First-principles data

Sn2Si2Ge [R3m]; r2SCAN+SOC; atomic volume 26.3 A^3/atom
cubic perovskite BaNbO3, pressure: 5 GPa; DFT (PBEsol); atomic volume 13.2 A^3/atom [measured: BaNbO3 (Pm-3m) at ambient pressure: volume 13.18 Å³/atom (diffraction)]
Rb3Ag2I5 [Immm]; r2SCAN+D3(BJ)-ATM; atomic volume 38.8 A^3/atom
SrCoZn6 [P4/mmm]; r2SCAN meta-GGA; atomic volume 18.1 A^3/atom
YGe2 [P2_1/m]; r2SCAN meta-GGA; atomic volume 21.5 A^3/atom
LaTiCu2Ga [I-4m2]; HSE06 hybrid DFT; atomic volume 19.0 A^3/atom
LaCuSi [P-6m2]; DFT-LDA; atomic volume 20.2 A^3/atom [measured: LaCuSi (P63/mmc): volume 21.41 Å³/atom (diffraction)]
K2PbSnAs2 [P3m1]; LAK; atomic volume 33.9 A^3/atom
MgHg3S4 [C2/m]; DFT-LDA; atomic volume 20.1 A^3/atom
Zr3CoNi2Al3 [P-62m]; DFT (PBEsol); atomic volume 15.5 A^3/atom
BaLaIr [P3m1]; r2SCAN meta-GGA; atomic volume 39.1 A^3/atom
Cu4SiGeTe6 [Cm]; r2SCAN meta-GGA; atomic volume 26.4 A^3/atom
Mg2PN3 [Cmc2_1], (100) biaxial strain, ε = +1%; PET-MAD-S 1.6 (machine-learned potential); atomic volume 10.9 A^3/atom [measured: unstrained Mg2PN3 (Cmc21): volume 10.87 Å³/atom (diffraction)]
Ga5P4Sb [Cm]; r2SCAN+D3(BJ); atomic volume 21.4 A^3/atom
Ga2AlN2As [P3m1], pressure: 4 GPa; r2SCAN meta-GGA; atomic volume 13.9 A^3/atom
CsAuF6 (cesium hexafluoroaurate(V)) [R-3m]; SCAN+rVV10; atomic volume 17.4 A^3/atom
Pb4SSe2Te [P-4m2]; PBEsol+U+SOC; atomic volume 39.5 A^3/atom
LuSbI6 [C2], (001) biaxial strain, ε = -1%; optB88-vdW; atomic volume 42.2 A^3/atom
AgZnCl3 [Cmc2_1]; PET-MAD-S 1.6+D3(BJ) (machine-learned potential); atomic volume 23.8 A^3/atom
Ag2CuGeTe4 [I-42m]; BEEF-vdW; atomic volume 31.1 A^3/atom
Sr2BiSbO6 [R-3]; DFT (PBEsol); atomic volume 14.7 A^3/atom
α-stannous sulfide [Pnma]; PET-OMAD-S (machine-learned potential) (remark: doubtful: it relaxed to a cell whose proportions differ from the given one's by over 8%); atomic volume 23.2 A^3/atom [measured: volume 24.31 Å³/atom (diffraction)]
Al4NAs3 [Amm2]; WC; atomic volume 19.4 A^3/atom
WMo3 [Cmmm]; HSE06 hybrid DFT; atomic volume 15.5 A^3/atom
half-Heusler YPdSb; DFT-LDA; atomic volume 22.4 A^3/atom
Kr (krypton) [P6_3/mmc], pressure: 1 GPa; vdW-DF3-opt1; atomic volume 37.0 A^3/atom
Sr3Ca3PbS8 [R-3m]; SevenNet-0 (machine-learned potential); atomic volume 27.1 A^3/atom
CaO2 (calcium dioxide) [Immm], (100) biaxial strain, ε = -0.75%; r2SCAN meta-GGA; atomic volume 12.7 A^3/atom
SrWO4 (strontium tungsten oxide) [Cmc2_1]; DFT (PBEsol); atomic volume 13.3 A^3/atom
TlScCl2F4 [C2/m]; PET-MAD-S 1.6 (machine-learned potential); atomic volume 17.9 A^3/atom
M-yttrium orthotantalate [C2/c], pressure: 1.5 GPa; MACE-MPA-0 (machine-learned potential); atomic volume 12.5 A^3/atom [measured: YTaO4 (P2/c) at ambient pressure: volume 12.21 Å³/atom (diffraction)]
MoP2 (molybdenum diphosphide) [C2/m]; PET-OMat-S (machine-learned potential); atomic volume 14.7 A^3/atom